DFT results

Ni2HgSn (P-6m2)
functional: SCAN
DOS within ~0.4 eV of E_F: 0.569 states/eV per atom

TaMo2N3 (P-3m1), -1.5% biaxial strain in the (10-10) plane
functional: PBE
DOS within ~0.4 eV of E_F: 0.404 states/eV per atom

GaCuZn₄O₆ (P2/m, monoclinic)
functional: LDA
remark: doubtful
DOS within ~0.4 eV of E_F: 0.099 states/eV per atom

NiCr2O4 (Fd-3m), +4.5% biaxial strain in the (001) plane
functional: optB88-vdW
DOS within ~0.4 eV of E_F: 0.475 states/eV per atom
near-E_F spin polarization: 99.56 %
largest on-site spin moment: 2.661 μB
experiment: unstrained NiCr2O4 (Fddd): ordered moment = 1.83 μB (for Ni, 2 K, neutron powder diffraction)

Sb3B5N8 (P3m1), on the lattice of Al3B5N8
functional: r2SCAN+D3(BJ)
DOS within ~0.4 eV of E_F: 0.090 states/eV per atom

Re₂BiCsO₈ (P3̄m1, trigonal), under biaxial strain of -3% in the (0001) plane
functional: PBEsol
DOS within ~0.4 eV of E_F: 0.424 states/eV per atom
strain energy: 6.214 meV per atom
mean in-plane normal stress in the tension-positive convention: -1.477 GPa

Fe₆ZrGe₆ (P6/mmm, hexagonal)
functional: optB88-vdW
DOS within ~0.4 eV of E_F: 0.922 states/eV per atom
near-E_F spin polarization: -23.09 %
largest on-site spin moment: 1.837 μB
experiment: ordered moment = 1.96 μB (for Fe, 2 K, powder neutron diffraction)

VTi₃O₈ (C222, orthorhombic), uniaxial strain ε = -1% along [100]
functional: PBEsol
remark: doubtful
DOS within ~0.4 eV of E_F: 0.281 states/eV per atom
near-E_F spin polarization: 87.07 %

Pt₇TiSi₅Ge₃ (Pm, monoclinic), +2.25% strain along [100], no Poisson relaxation
functional: PBEsol
DOS within ~0.4 eV of E_F: 0.421 states/eV per atom
strain energy: 5.184 meV per atom
σ_uniaxial (tensile > 0): 4.740 GPa

Mn2FeTe3 (R-3c), -1.5% biaxial strain in the (0001) plane
functional: PBEsol
DOS within ~0.4 eV of E_F: 1.130 states/eV per atom
near-E_F spin polarization: -39.28 %
largest on-site spin moment: 2.826 μB
mean in-plane normal stress in the tension-positive convention: -1.952 GPa

L11 CoPt (R-3m), spins alternating (11-20) planes
functional: PBEsol
DOS within ~0.4 eV of E_F: 1.895 states/eV per atom
largest on-site spin moment: 1.463 μB
ΔE vs. the FM-initialized calculation: 259.7 meV per Co atom
experiment: CoPt (P4/mmm): ordered moment = 1.7 μB (for Co, on a powder)

Mo₂WN₃ (P3̄m1, trigonal), under biaxial strain of +0.8% in the (0001) plane
functional: vdW-DF-cx
DOS within ~0.4 eV of E_F: 0.465 states/eV per atom

Ta3Al3C5 (P63/mmc), on the lattice of Zr3Al3C5
functional: PBEsol
DOS within ~0.4 eV of E_F: 0.299 states/eV per atom

NbCrS₄, 2D form
functional: WC
DOS within ~0.4 eV of E_F: 0.392 states/eV per atom
largest on-site spin moment: 2.296 μB

Co₂MoHfSi₂ (Pmc2₁, orthorhombic), under biaxial strain of +1.5% in the (001) plane
functional: PBE
DOS within ~0.4 eV of E_F: 0.613 states/eV per atom
strain energy: 6.789 meV per atom
mean in-plane normal stress in the tension-positive convention: 5.281 GPa

Co₄RuSi₁₀ (C2/m, monoclinic), under 4 GPa
functional: WC
DOS within ~0.4 eV of E_F: 0.306 states/eV per atom

CrHfSb₂ (P3̄m1, trigonal), (0001) in-plane biaxial strain of +2%, no out-of-plane cell relaxation
functional: PBEsol
DOS within ~0.4 eV of E_F: 0.591 states/eV per atom
largest on-site spin moment: 2.840 μB
strain energy: 10.36 meV per atom
mean in-plane normal stress in the tension-positive convention: 3.695 GPa

CdSn₅O₆ (Pm, monoclinic), cell parameters taken from Sn₅ZnO₆
functional: LDA
DOS within ~0.4 eV of E_F: 0.105 states/eV per atom

ReMo₃S₈ (Pmm2, orthorhombic)
functional: LDA
DOS within ~0.4 eV of E_F: 0.272 states/eV per atom

Fe12Pt3Pd (I4/mmm), +2% uniaxial strain along [001]
functional: AM05
DOS within ~0.4 eV of E_F: 1.153 states/eV per atom
near-E_F spin polarization: -39.09 %
largest on-site spin moment: 2.632 μB

Co10Pd5Ni (Pm), +1% uniaxial strain along [001]
functional: PBEsol
DOS within ~0.4 eV of E_F: 0.963 states/eV per atom
near-E_F spin polarization: -67.23 %
largest on-site spin moment: 1.871 μB
strain energy: 1.159 meV per atom
σ_uniaxial (tensile > 0): 3.050 GPa

Cu₂MnZr (P4mm, tetragonal), cell parameters taken from ZrTiCu₂
functional: r2SCAN
DOS within ~0.4 eV of E_F: 0.692 states/eV per atom
near-E_F spin polarization: -9.87 %
largest on-site spin moment: 4.118 μB

Ta₃NbO₈ (Cm, monoclinic)
functional: r2SCAN
DOS within ~0.4 eV of E_F: 0.283 states/eV per atom

magnetite (Fe3O4) (Fd-3m)
functional: r2SCAN
DOS within ~0.4 eV of E_F: 0.427 states/eV per atom
near-E_F spin polarization: -79.52 %
largest on-site spin moment: 3.786 μB
experiment: ordered moment = 3.82 μB (for Fe, A site, polarized neutron diffraction)